Simulation summary

formula; space group; system; functional; remark; result; measured
TlCdFBr2; No. 11; +0.5% isotropic strain within the (001) plane; r2SCAN+rVV10; -; volume 27 Å³/atom; -
NbAl2; No. 10; -; GGA-PBEsol; -; "density of states within about 0.2 eV of the Fermi level 0.494 states/eV per atom; Drude plasma energy (mean over directions) 4.411 eV; resistivity times mean free path, ρλ (mean over directions) 13.40 10⁻¹⁶ Ω m²"; -
BVO4; No. 82; -; PET-OMat-S (machine-learned potential); -; volume 15 Å³/atom; -
ordered K0.5Li0.5Se3At; No. 146; -; PET-MAD-S 1.6 (machine-learned potential); -; volume 38 Å³/atom; -
Rb2KWS4; No. 121; -; r2SCAN meta-GGA; -; computed band gap 0.0 eV; -
rock salt InSe; -; under uniaxial strain of +1% in the [001] direction; PET-OMAD-S (machine-learned potential); without LO-TO splitting; highest zone-center phonon 105 cm-1; unstrained InSe (γ (3R), R3m): highest zone-centre phonon 225 cm⁻¹ (single crystal, A1 nonpolar mode, Raman scattering)
LiAlS2; I-42d; -; TASK; -; computed smallest direct gap 5.147 eV; -
rhombohedral Sb; R-3m; +1.5% biaxial strain in the (10-10) plane; PET-OMAD-S (machine-learned potential); -; volume 30 Å³/atom; unstrained Sb (R-3m): volume 29.96 Å³/atom (4 K, diffraction)
Ti2GaN; No. 160; -; r2SCAN meta-GGA; -; volume 13 Å³/atom; -
Pb2MgSn2S5; No. 166; -; GGA-PBEsol; -; formation energy -0.7 eV/atom; -
zinc blende CdS; -; under uniaxial strain of -2% in the [001] direction; Stillinger-Weber (force field); -; "energy relative to the unstrained cell 2.770 meV/atom; uniaxial stress, positive in tension -1.775 GPa"; -
BeGeN2; No. 122; -; r2SCAN meta-GGA; -; "lowest optical phonon at the zone centre (negative if imaginary) 267.4 cm⁻¹; mean lattice thermal conductivity at 300 K 75.43 W/(m K); lattice thermal conductivity across the c axis at 300 K 70.98 W/(m K); lattice thermal conductivity along the c axis at 300 K 84.33 W/(m K); mean lattice thermal conductivity at 300 K with a single isotope of each element 91.17 W/(m K)"; -
GePb3C3Sn; No. 25; -; HLE17; -; density of states within about 0.2 eV of the Fermi level 0.164 states/eV per atom; -
Sr2SH2; No. 139; -; PET-MAD-S 1.6 (machine-learned potential); -; volume 19 Å³/atom; -
ordered ZnSn0.5Si0.5As2; No. 121; under an applied pressure of 0.5 GPa; DFT-LDA; without LO-TO splitting; highest zone-center phonon 413 cm-1; -
ZnSb2Se; No. 160; constrained to the ZnSb2Te lattice; PET-OMAD-S+D3(BJ) (machine-learned potential); -; lowest optical phonon at the zone centre (negative if imaginary) 33.26 cm⁻¹; -